{"formula": "PbSi₃Ge₄", "sg": "Amm2", "xc": "DFT-PBE", "volume [Å³/atom]": 24.5}
{"formula": "In8SnSiO16", "sg": "P-1", "case": "at 6 GPa", "xc": "DFT-PBEsol", "volume [Å³/atom]": 12.6}
{"formula": "GeSiN₂O", "sg": "Cc", "xc": "MACE-MPA-0+D3(BJ) (machine-learned potential)", "volume [Å³/atom]": 12.9}
{"formula": "TiO₂", "sg": "P6₄22", "expt.": "TiO2 (P42/mnm): volume 10.40 Å³/atom (diffraction)", "xc": "PET-OMat-S (machine-learned potential)", "volume [Å³/atom]": 20.2}
{"formula": "Lu₂GaBiO₆", "sg": "P-6m2", "xc": "DFT (LDA)", "volume [Å³/atom]": 13.6}
{"formula": "Na₃BrI₂", "sg": "P-3m1", "xc": "DFT-PBEsol", "volume [Å³/atom]": 30.5}
{"formula": "spinel Y₂CdS₄", "case": "(001)-plane biaxial strain: +0.5%", "xc": "PET-OMAD-S (machine-learned potential)", "volume [Å³/atom]": 24.7}
{"formula": "MgGeN2", "sg": "P3m1", "case": "-1.5% biaxial strain in the (0001) plane", "xc": "DFT (LDA)", "volume [Å³/atom]": 11.4}
{"formula": "MoPAs", "sg": "Cm", "case": "+1.6% axial strain in the [100] direction", "xc": "DFT (r2SCAN)", "volume [Å³/atom]": 16.0}
{"formula": "C54-TiSi₂", "case": "(001)-plane biaxial strain: +0.75%", "expt.": "unstrained TiSi2 (Fddd): volume 14.14 Å³/atom (diffraction)", "xc": "WC", "volume [Å³/atom]": 14.1}
{"formula": "Hf2ZrSnO8", "sg": "P-42m", "xc": "DFT-PBE", "volume [Å³/atom]": 11.3}
{"formula": "fcc Pd", "expt.": "volume 14.75 Å³/atom (diffraction)", "xc": "SevenNet-l3i5 (machine-learned potential)", "volume [Å³/atom]": 15.5}
{"formula": "ZrGeSiO₆", "sg": "P2", "xc": "SevenNet-l3i5 (machine-learned potential)", "volume [Å³/atom]": 18.7}
{"formula": "Ti₄ZnSnN₂", "sg": "P-6m2", "case": "(0001)-plane biaxial strain: +0.5%", "xc": "PET-OMAD-S (machine-learned potential)", "volume [Å³/atom]": 13.4}
{"formula": "tetragonal Tl₂Ba₂CuO₆", "expt.": "Tl2Ba2CuO6 (Cmce): volume 15.87 Å³/atom (diffraction)", "xc": "MACE-MPA-0 (machine-learned potential)", "volume [Å³/atom]": 16.7}
{"formula": "FeAs4", "sg": "C2/c", "case": "+4.5% biaxial strain in the (100) plane", "xc": "DFT-PBEsol", "volume [Å³/atom]": 19.1}